[r2SCAN-L] CeNi₂P₂ (space group I4/mmm), +0.8% (100) biaxial strain (remark: doubtful: the average over energy may be far from the value at the Fermi level itself, and can even change the other way): density of states N(E) averaged over approximately EF ± 0.2 eV = 1.208 states/eV per atom
[optB88-vdW] W3Si5C8 (space group P3m1): calculated band gap Eg = 0.00 eV
[r2SCAN+rVV10] monoclinic AlNbO₄, uniaxially strained by +1.6% along [010] (remark: doubtful): electron effective mass m* = 1.32 mₑ
[LDA] Li2CdIn (space group F-43m): density of states N(E) averaged over approximately EF ± 0.2 eV = 0.259 states/eV per atom, ⟨vF⟩ = 10.87 10⁵ m/s
[PBEsol] Ba₃Pb₄ (space group Immm): density of states N(E) averaged over approximately EF ± 0.2 eV = 0.645 states/eV per atom
[GFN1-xTB (tight binding)] NaCl-type InP: average volume per atom = 20.1 Å^3/atom; vs expt.: InP (F-43m): volume 25.41 Å³/atom (diffraction)
[DD-PBE0] 4H-SZn, -0.5% (112̄0) biaxial strain: calculated min. direct gap = 3.335 eV, median energy of optical transitions = 7.471 eV; vs expt.: unstrained SZn (4H, P63mc): band gap 3.85 eV
[r2SCAN] TaFeN4 (space group P21212): density of states N(E) averaged over approximately EF ± 0.4 eV = 0.453 states/eV per atom
[r2SCAN+D3(BJ)] C₈H₆P₂O₂Te₄ (space group P1̄), under 1.5 GPa: average volume per atom = 14.3 Å^3/atom
[PBEsol] IrCo2RuSi4 (space group Pmmm): density of states N(E) averaged over approximately EF ± 0.2 eV = 0.632 states/eV per atom
[LDA] CoNiAgAl3 (space group I4/mmm), I4/mmm order with 80% unlike pairs (remark: doubtful: it includes the strain energy of another functional's geometry): relative energy taking the I4/mmm atomic ordering with 100% unlike-species pairs as zero = -5.254 meV/atom
[LDA] CaPTeY (space group R3m): C44 = 51.19 GPa, ν (Hill average) = 0.224, longitudinal wave speed cL in a polycrystal = 5.129 km/s, aggregate shear-wave velocity VS = 3.058 km/s, Debye temperature ΘD from the average sound velocity = 342.0 K